DFT results

Within WC, As2AuCuO2Se2 (space group P-4m2, #115) (remark: doubtful: it includes the strain energy of another functional's geometry) is found to have a formation energy of -0.28 eV per atom.
Within r2SCAN+SOC, Ta5W2 (space group C2/m, #12) (biaxially strained by -1.5% in the (001) plane) is found to have a computed band gap of 0.00 eV.
Pd2Sn3 (space group P63/mmc) (-3% biaxial strain in the (10-10) plane) was studied in r2SCAN+D3(BJ), where its volume equals 20.7 Å³ per atom.
Sr3HfSnO7 (space group I4mm) was studied in MACE-MPA-0+D3(BJ) (machine-learned potential), where its volume equals 14.5 Å³ per atom.
A freestanding sheet of S3Sb2 was studied in DFT (r2SCAN), where its ionization energy equals 5.68 eV.
Within PBEsol+DMFT, Ga5Mn2 (space group P4/mbm, #127) (biaxially strained by +1.2% in the (110) plane) is found to have a largest lasting moment of a d shell in the paramagnet of 2.061 μB and a largest instantaneous moment of a d shell of 2.685 μB.
Fe2InTi (space group P4/mmm, #123) was studied in DFT (PBEsol) (remark: without LO-TO splitting), where its highest zone-center phonon equals 299 cm⁻¹.
Mn23C6 (space group Fm-3m) (at 6 GPa) was studied in DFT (PBEsol) (remark: doubtful), where its density of states within about 0.4 eV of the Fermi level equals 1.140 states/eV per atom, its spin polarisation near the Fermi level equals 5.37 % and its largest spin moment on one atom equals 1.487 μB.
Within DFT (r2SCAN), Hf2O8TiV (space group Pmm2, #25) (pressurized to 4.5 GPa) is found to have a longest distance from Hf to its first shell of neighbours of 2.175 Å and a change in volume of -2.369 %.
Ge6Se5Te (space group C2/m, #12) (uniaxially strained by +1.5% along [100]) was studied in DFT (r2SCAN) (remark: doubtful: the gap is so narrow that the bands may be crossed or inverted), where its computed smallest direct gap equals 0.179 eV.
BaNaSbZn (space group F-43m, #216) (at the lattice parameters of NaBaHgSb) was studied in hybrid DFT (HSE06), where its mean distance to the nearest neighbour equals 3.493 Å and its mean distance from the Zn site to its 8 nearest neighbours equals 3.493 Å.
MgS4Se2Zn5 (space group P3m1, #156) (pressurized to 3 GPa) was studied in BLYP, where its electron effective mass equals 0.17 electron masses.
Within hybrid DFT (HSE06), wurtz-stannite Ag2CdS4Si is found to have a computed smallest direct gap of 2.242 eV. Measurements on Ag2CdS4Si (Pmn21) find a band gap of 2.56 eV (powder, diffuse reflectance).
C18H12Br4 (space group P-1, #2) (pressurized to 6 GPa) was studied in r2SCAN+D3(BJ), where its lowest optical phonon at the zone centre (negative if imaginary) equals 57.11 cm⁻¹.
Within hybrid DFT (HSE06), Co3Cu2Nb4Ni3 (space group Pm, #6) (remark: doubtful: the cells may differ in a second way, such as a distortion that only some of them made, so their differences needn't come from the stated change) is found to have a density of states within about 0.4 eV of the Fermi level of 0.786 states/eV per atom.
Within hybrid DFT (HSE06), Cu2Pt (space group P-3m1, #164) is found to have a computed band gap of 0.00 eV.